First-principles data

Formula & Symmetry & Theory & V/N [Å³/atom] & experiment \\
\hline
ZrSiGe & Pm & r2SCAN & 17.5 & - \\
CaAuBiSe3 & P21/m & PBEsol & 24.6 & - \\
AgSbH₅F & I4mm & r2SCAN & 13.6 & - \\
InAl₃BAs₅ & R3m & PBEsol & 22.0 & - \\
LiLa2SbO6 & P21/c & r2SCAN & 12.9 & volume 12.81 Å³/atom (diffraction) \\
indium gold zirconium telluride (InAuZrTe₃) & Cmcm & r2SCAN & 28.7 & - \\
HfZrMo & I4mm & MACE-MPA-0 (machine-learned potential) & 20.3 & - \\
SrAgAuSnS4 & C2 & r2SCAN0 & 24.9 & - \\
Sc₄BiTeSe₂ & I4̄m2 & r2SCAN & 23.6 & - \\
intermetallic TiTaNbRu₃ & P4mm & PET-MAD-S 1.6 (machine-learned potential) & 15.5 & - \\
Cs2KRbSe6 & Cm & HSE06 & 36.7 & - \\
Mg5STe4 & Imm2 & PBEsol & 30.8 & - \\
silver copper sulfide (Ag₄CuS₂) & R3̄m & BEEF-vdW & 19.4 & - \\
Sr₂Bi₂O₂S₃ & C2/m & r2SCAN & 22.9 & - \\
intermetallic GdAg₂ & I4/mmm & r2SCAN & 21.7 & volume 21.84 Å³/atom (diffraction) \\
palladium silicide (Pd₈Si) & I4/mmm & r2SCAN & 14.6 & - \\